PET-OMat-S (machine-learned potential) predicts that a neutral nitrogen vacancy (next to 6 V) in rhombohedral WV6N7 (space group R-3) (28-atom host supercell, chemical potentials taken from the elemental phases) has a formation energy of 1.02 eV. rev-vdW-DF2 gives an atomically thin sheet of trigonal iron trichloride (space group P312) (1 ML) a formation energy of -0.78 eV per atom. DFT-PBEsol predicts that orthorhombic PdAuSn8 (0 1 0) (space group C222) (11.6 Å thin film) (remark: doubtful) has a density of states within about 0.2 eV of the Fermi level of 0.451 states/eV per atom. DFT (LDA) gives the (11-20) surface of wurtzite ZnTe (space group P63mc) (8.6 Å film) a calculated smallest direct gap of 2.085 eV. In experiments on ZnTe (P63mc), the optical gap is 3.13 eV (nanostructure, 1.5 nm, (11-20) face, UV-Vis absorption). SCAN predicts that a neutral cesium vacancy in cubic Cs2CuF6 (space group Fm-3m) (36-atom host supercell, chemical potentials taken from the elemental phases) (remark: doubtful: it includes the strain energy of another functional's geometry) has a formation energy of 7.43 eV. DFT-r2SCAN predicts that hexagonal NbMoN2 (11-20) (space group P-6m2) (5.8 Å thin film) has a surface energy of 2.42 J/m². DFT-PBEsol gives 3C-carborundum a lattice constant a of 4.367 Å. In experiments on SiC (F-43m), a = 4.36 Å (3C, 300 K). SevenNet-0 (machine-learned potential) predicts that monoclinic SnGeSi2O8 (space group Pm) has a transverse speed of sound in a polycrystal of 4.917 km/s and an elastic Debye temperature of 768.5 K. PBE+D3(BJ) gives monoclinic Bi2S2Se (space group P2/m) a density of 7.080 g/cm³, a mean distance to the nearest neighbour of 2.799 Å, a lattice constant a of 7.008 Å, a lattice constant b of 4.050 Å, a lattice constant c of 9.546 Å and a β of the conventional cell of 103.7 °. PBE+D3(BJ) gives P substituting for S in InAlS3 (space group R3c) (1 in 18) (remark: doubtful: the moment doesn't fit the electron count, so bands are partly filled on this k-mesh) a net spin moment of the cell of 0.876 μB and a largest spin moment on one atom of 0.545 μB. DFT-PBE predicts that trigonal Ga3SbAs2 (11-20) (space group P3m1) (8.4 Å thin film) has a mean distance to the nearest neighbour of 2.515 Å, a distance between the film's outermost nuclei of 7.275 Å and a shortest distance between two atoms of 2.470 Å. DFT (LDA) gives a neutral nitrogen vacancy in orthorhombic Ga4P3N (space group Amm2) (periodic cell with 32 atoms) (remark: doubtful) a net spin moment of the cell of 0.140 μB and a largest spin moment on one atom of 0.004 μB. DFT-PBEsol gives nitrogen-site carbon (site 1 of 5) in rhombohedral YSc3AlN5 (space group R3m) (sublattice concentration 1/15) (remark: doubtful: the moment doesn't fit the electron count, so bands are partly filled on this k-mesh) a net spin moment of the cell of 0.692 μB and a largest spin moment on one atom of 0.171 μB. WC predicts that the (10-10) surface of wurtzite InSb (space group P63mc) (4.0 Å film) has an ionization energy of 4.83 eV. When InSb (F-43m) is measured, the ionisation energy is 4.8 eV (photoemission threshold). PBE+D3 gives monoclinic InGaAlAs3 (0 1 0) (space group Cm) (6.2 Å thin film) an electron affinity of 4.55 eV. SevenNet-0 (machine-learned potential) predicts that orthorhombic CoCuAl2 (space group Pmc2_1) has a volume of 12.7 Å³ per atom.